DFT results

At the r²SCAN level, RbLi2CrO4 [I-42m] (magnetic moments reversed on every other (110) plane) shows a maximum local spin moment of 0.968 μB and an E − E(FM start) of -1.55 meV per Cr atom.
According to PBE+U, Li$_{2}$Gd$_{2}$Fe$_{5}$Cu$_{3}$ [Pmmm] has a maximum local spin moment of 7.110 μB.
At the LAK level, NaTiSe$_{2}$ [C2/c] shows a maximum local spin moment of 0.915 μB.
At the PBEsol level, CoGeF4 [Pmn21] shows a maximum local spin moment of 2.464 μB.
At the HSE12s level, MgMoF$_{6}$ [P$\bar{3}$1c] (+0.8% isotropic strain within the (0001) plane) shows a maximum local spin moment of 1.317 μB.
At the r2SCAN+rVV10 level, MnGeO3 [R32] (remark: not the ground state) shows a maximum local spin moment of 4.258 μB. In the lab, MnGeO3 (orthorhombic, Pbca) shows an ordered moment of 4.27 μB (for Mn, 1.1 K, Mn II site).
At the r²SCAN level, Ba$_{4}$TiRuO$_{8}$ [Cmmm] shows a maximum local spin moment of 1.415 μB.
At the r2SCAN+SOC level, CrSnO$_{2}$ [P6$_{3}$/mmc] (parallel spins) shows a maximum local spin moment of 2.908 μB and a largest orbital moment magnitude on any atom of 0.026 μB.
At the r2SCAN+rVV10 level, copper metasilicate [Pmma] (-2.4% isotropic strain within the (001) plane) (remark: not the ground state) shows a maximum local spin moment of 0.692 μB.
According to r2SCAN+rVV10, C8H28F6N2O4V2 [P-1] (at 0.5 GPa) has a maximum local spin moment of 1.034 μB.
At the LDA level, FeIr$_{2}$ [P$\bar{3}$m1] (UUD spin structure) shows a maximum local spin moment of 2.053 μB.
At the r²SCAN level, Ba2LaRuO6 [R-3] (uniaxial ε_[1-100] = +1.6%, ε⊥ = 0) shows a maximum local spin moment of 2.104 μB, a total energy per atom referenced to zero strain of 1.958 meV per atom and a σ$_{uniaxial}$ (tensile > 0) of 2.967 GPa. When unstrained Ba2LaRuO6 (P-1) is measured, the ordered moment is 1.96 μB (powder, for Ru, neutron diffraction).
At the HSE06 level, CrTe2 [Pnnm] (+0.5% biaxial strain in the (001) plane) (remark: not the ground state) shows a maximum local spin moment of 3.070 μB.
At the HSE06 level, cubic perovskite SrFeO3 [Pm-3m] (spins 120° spiral) shows a maximum local spin moment of 3.534 μB. As measured, SrFeO3 (Pm-3m) has an ordered moment of 2.96 μB (for Fe, at 2 K, by neutron diffraction, on a single crystal).
At the r²SCAN level, Ti$_{3}$CoS$_{6}$ [R3] (ordering with R3 symmetry, 55% of pairs unlike) shows a maximum local spin moment of 1.949 μB and an energy per atom referenced to the R$\bar{3}$ atomic arrangement of 33.66 meV per atom.
According to LDA, Er$_{2}$CF$_{2}$ [P$\bar{3}$m1] has a maximum local spin moment of 2.692 μB.